Calculated properties

We ran MACE-MPA-0 (machine-learned potential) on a neutral Cu vacancy (V(Cu)) in Ba₂LaCu₂TlO₇ (space group #25) (26-atom cell, chemical potentials of the pure elements) and found that its ΔE_f is 1.01 eV.

When a neutral Al-on-Cu antisite (Al(Cu)) in TiCuAl₄ (space group #65) (24-atom cell, chemical potentials of the pure elements) is calculated with MACE-MPA-0 (machine-learned potential), the ΔE_f is 0.64 eV.

We ran optB88-vdW on a two-dimensional structure of 1T-SnS₂ (1L nanosheet) and found that its EA is 5.78 eV. Experimentally, SnS2 (P-3m1) has an electron affinity of 4.16 eV (single crystal, 300 K, slight surface contamination, possible band bending, XPS and IPES).

When body-centered cubic Ta is calculated with PET-OMat-S (machine-learned potential), the B_0 is 187 GPa. As measured, it has a bulk modulus of 194.2 GPa (298 K, isothermal, ultrasonic).

When neutral interstitial H (Hᵢ) in delta3-MoN (32-atom simulation cell, N-rich chemical potentials) is calculated with SevenNet-l3i5 (machine-learned potential), the ΔE_f is 1.76 eV.

We ran DFT (PBEsol) on a neutral Al-on-As antisite (site 4 of 4) in In2Al5As7 (space group I-4m2) (28-atom cell) and found that its calculated widest DOS gap near the Fermi level E_F is 0.309 eV and its calculated gap between the highest occupied and lowest unoccupied levels is 0.000 eV.

We ran DFT (PBEsol) on a neutral Ge vacancy (V(Ge)) in α-quartz GeO₂ (space group #154) (27-site supercell) and found that its net spin magnetic moment per cell is 3.996 μB and its highest spin moment of any atom is 0.833 μB.

When a (001)-oriented surface of trirutile-type MgTa₂O₆ (18.4 Å thick film) is calculated with DFT (PBE), the ionization potential (IP) is 7.30 eV.

We ran r2SCAN meta-GGA on a neutral Se vacancy in 2H-WSSe (space group P63mc) (24-atom cell, from the pure elements) (remark: doubtful: it includes the strain energy of another functional's geometry) and found that its ΔE_f is 2.90 eV.

When a sheet of CdCl2 is calculated with DFT (PBE), the EA is 4.18 eV.

When a (010)-oriented surface of SnGeSi₄ (space group #44) (8.0 Å slab, dangling bonds saturated with H) is calculated with HSE06@PBE, the calculated electronic band gap is 1.52 eV.

When a (110)-oriented surface of Li₄BaN₂ (space group #141) (5.5 Å thick film) is calculated with PET-OMat-S (machine-learned potential), the E_surf is 0.83 J/m².

We ran DFT (PBE) on a (010)-oriented surface of VCoSi (space group #62) (5.3 Å thick film) and found that its average nearest-neighbor distance ⟨d_NN⟩ is 2.295 Å, its height difference between the highest and lowest nuclei in the film is 3.995 Å and its min. internuclear distance is 2.230 Å.

We ran DFT (PBEsol) on pyrochlore Nd₂Zr₂O₇ and found that its highest spin moment of any atom is 2.834 μB. As measured, it has an ordered moment of 1.1 μB (pyrochlore, single crystal, for Nd, neutron diffraction).

When a Fe dopant on a Mo site (Fe(Mo)) (next to 6 Se) in ordered MoS₀.₅Se₁.₅ (space group #156) (1-in-8 replacement) is calculated with DFT-LDA (remark: doubtful: it includes the strain energy of another functional's geometry), the substitution energy is 2.35 eV.

We ran PET-OMat-S (machine-learned potential) on ordered In₀.₅Al₀.₅P₀.₅Sb₀.₅ (space group #156) and found that its C44 is 22.18 GPa, its Hill-averaged Poisson ratio is 0.276, its empirical-model Hv is 4.125 GPa, its longitudinal wave velocity of the polycrystalline aggregate is 4.516 km s⁻¹, its aggregate shear-wave velocity V_S is 2.511 km s⁻¹ and its θ_D^el is 273.5 K.

When a neutral Si vacancy (V(Si)) (site 1 of 2) in ordered Sn₀.₂Si₀.₃Ge₀.₅ (space group #8) (30-site supercell) is calculated with DFT (PBEsol), the calculated gap between the highest occupied and lowest unoccupied levels is 0.000 eV.

When Al₂B₄P₃N₃ (space group #5) is calculated with DFT (PBE) (remark: doubtful: it includes the strain energy of another functional's geometry), the AlB₂N₃–AlB₂P₃ mixing energy (I4̄m2 endmembers as reference) is 409.3 meV per atom.

When LiGaSe₂ (space group #160) is calculated with DFT (PBE) (remark: doubtful), the C44 is 10.11 GPa, the Hill-averaged Poisson ratio is 0.318, the longitudinal wave velocity of the polycrystalline aggregate is 3.513 km s⁻¹, the aggregate shear-wave velocity V_S is 1.815 km s⁻¹ and the θ_D^el is 209.2 K.

When B-type Sc2O3 (space group C2/m) is calculated with PET-MAD-S 1.6 (machine-learned potential), the mean atomic volume is 11.1 Å^3/atom. In the lab, Sc2O3 (Ia-3) shows a volume of 11.89 Å³/atom (296 K, diffraction).

When an I dopant on a S site (I(S)) in Tl₃VS₄ (space group #217) (1-in-16 replacement) is calculated with DFT (PBE), the net spin magnetic moment per cell is 1 μB and the highest spin moment of any atom is 0.894 μB.

We ran PET-OMat-S (machine-learned potential) on a (101)-oriented surface of Ta₂Co (space group #140) (9.7 Å thick film) and found that its E_surf is 2.61 J/m².

We ran revPBE on a (010)-oriented surface of ordered Si₀.₇₅Ge₀.₂₅ (space group #9) (6.7 Å slab, dangling bonds saturated with H) (remark: doubtful: it includes the strain energy of another functional's geometry) and found that its surface energy γ relative to the bulk crystal and gas-phase H₂ is 0.066 J/m².

We ran DFT (PBE) on a (112̄0)-oriented surface of Hf₂N₂S (space group #194) (5.4 Å thick film) and found that its average nearest-neighbor distance ⟨d_NN⟩ is 2.153 Å, its height difference between the highest and lowest nuclei in the film is 6.240 Å and its min. internuclear distance is 2.039 Å.

We ran PET-OMat-S (machine-learned potential) on a neutral N vacancy (V(N)) (site 4 of 4) in alpha-Si₃N₄ (space group #159) (28-atom simulation cell, N-rich chemical potentials) and found that its ΔE_f is 4.87 eV.

We ran r2SCAN+rVV10 on a (100)-oriented surface of ordered Ge₀.₅SiSn₀.₅C (space group #119) (6.9 Å thick film) and found that its work function is 4.61 eV.

We ran r2SCAN+rVV10 on a Ru dopant on a Ti site (Ru(Ti)) (site 2 of 2) in BaSr₂Ti₃O₉ (space group #164) (1-in-6 replacement) (remark: doubtful) and found that its net spin magnetic moment per cell is 2 μB and its highest spin moment of any atom is 1.115 μB.

We ran PET-OMat-S (machine-learned potential) on a (110)-oriented surface of fluorite-type NiSi₂ (11.4 Å thick film) and found that its E_surf is 1.10 J/m².

We ran WC on CuPt-ordered GaP₀.₅As₀.₅ and found that its calculated direct gap E_g,dir is 0.849 eV. Experiment gives GaP0.5As0.5 (alloy, F-43m) a smallest direct gap of 2.04 eV (polycrystal, 1e+17 carriers per cm³, 300 K, electroreflectance).

We ran DFT (PBE) on a (001) slab of Cu₂Sb (≈12-Å-thick layer) and found that its work function is 4.53 eV.

We ran DFT-LDA on a two-dimensional structure of WS₂ (space group #194) (2 layers thick) and found that its EA is 4.28 eV. Experiment gives WS2 (R3m) an electron affinity of 3.62 eV (film, 1 layer, inverse photoemission with UPS).

We ran DFT (PBE) on Mg₂ZnS₃ (space group #71) and found that its calculated widest DOS gap near the Fermi level E_F is 1.397 eV and its calculated gap between the highest occupied and lowest unoccupied levels is 1.397 eV.